orthorhombic CsCaI3 in Pnma
functional: DFT-PBEsol
density: 4.331 g/cm³
mean distance to the nearest neighbour: 3.224 Å
lattice constant a: 10.49 Å
lattice constant b: 4.640 Å
lattice constant c: 17.45 Å
mean distance from the Cs site to its 8 nearest neighbours: 3.880 Å
experimental value: density = 4.1 g/cm³ (single crystal), a = 8.623, b = 12.282, c = 8.555 Å (on the paper's own axes)

orthorhombic LaZrNO$_2$ in #51
functional: DFT (r2SCAN)
electron effective mass: 0.55 electron masses

CoNi2TiAl4 in Pmmm, on the lattice of CoNi2CuAl4
functional: SCAN
density of states within about 0.2 eV of the Fermi level: 0.590 states/eV per atom

monoclinic VSnS$_4$ in #10, (100)-plane biaxial strain: +1.5%
functional: hybrid DFT (HSE06)
remark: not the ground state
largest spin moment on one atom: 1.159 μB

rhombohedral Zn$_2$PBr in #160, [11-20], [1-100] shear strain component = +1.12%
functional: PBE+D3(BJ)
energy relative to the unstrained cell: 0.203 meV/atom
shear stress: 0.280 GPa

TiSi2O6 in C2
functional: PBE0
calculated smallest direct gap: 6.679 eV

orthorhombic Ba$_2$CaAs$_2$ in #36, (001)-plane biaxial strain: +3.6%
functional: GLLB-SC
calculated band gap: 2.26 eV

stishovite (SiO2) in P42/mnm
functional: WC
formation energy: -2.83 eV per atom
experimental value: formation enthalpy = -874.4 kJ/mol, or -3.0207 eV/atom (stishovite, 298 K)

cubic indium nitride in #216, (001)-plane biaxial strain: -0.8%
functional: DFT-PBE
volume: 16.2 Å³ per atom
experimental value: unstrained InN (P63mc): volume = 15.39 Å³/atom (diffraction)

PbZn2PSb in P4mm
functional: DFT (r2SCAN)
lattice constant a: 4.091 Å
lattice constant c: 7.609 Å
density: 6.400 g/cm³
mean distance to the nearest neighbour: 2.703 Å
shortest distance from P to its first shell of neighbours: 2.580 Å
longest distance from P to its first shell of neighbours: 2.580 Å

BiSbTe3, sheet
functional: BLYP
calculated smallest direct gap: 1.059 eV

WMo2 in Fmmm, +1.5% biaxial strain in the (001) plane
functional: SevenNet-l3i5 (machine-learned potential)
volume: 16.1 Å³ per atom

monoclinic ZnAl$_6$SnN$_8$ in #6
functional: SevenNet-l3i5 (machine-learned potential)
formation energy: -1.05 eV per atom

hcp niobium in #194
functional: DFT-PBE
density of states within about 0.2 eV of the Fermi level: 1.409 states/eV per atom

tetragonal Pb$_2$BiTaO$_6$ in #123, P = 9 GPa
functional: DFT (LDA)
density of states within about 0.2 eV of the Fermi level: 0.216 states/eV per atom

CsKS in F-43m
functional: r2SCAN+D4
volume: 39.9 Å³ per atom

orthorhombic Li$_2$Mn$_3$C$_2$ in #55
functional: DFT-PBE
largest spin moment on one atom: 1.640 μB

TaNb2N3 in Cm, -0.8% biaxial strain in the (001) plane
functional: PET-OMAD-S (machine-learned potential)
energy relative to the unstrained cell: 2.776 meV/atom
mean in-plane stress, positive in tension: -5.185 GPa

ZrSiS4 in R-3m
functional: DFT-PBEsol
formation energy: -0.66 eV per atom

trigonal GaAlBAs$_3$ in #156, (0001)-plane biaxial strain: +1.6%
functional: WC
remark: doubtful: the gap is so narrow that the bands may be crossed or inverted
calculated smallest direct gap: 0.065 eV

rhombohedral GaAl in #166, (10-10)-plane biaxial strain: -3%
functional: DFT-PBE
lattice constant a: 3.070 Å
density: 4.605 g/cm³
mean distance to the nearest neighbour: 2.815 Å
shortest distance from Ga to its first shell of neighbours: 2.815 Å
longest distance from Ga to its first shell of neighbours: 3.070 Å
strain normal to the (10-10) plane: 5.240 %

tetragonal Cs$_2$PbSnCl$_6$ in #123
functional: PET-MAD-S 1.6 (machine-learned potential)
volume: 35.5 Å³ per atom

Ag1 Al1 As2 P2 in C2, #5
functional: DFT-PBEsol
calculated band gap: 0.90 eV

orthorhombic HfZr$_3$O$_8$ in #25
functional: PET-MAD-S 1.6+D3(BJ) (machine-learned potential)
remark: without LO-TO splitting
highest zone-center phonon: 703 cm⁻¹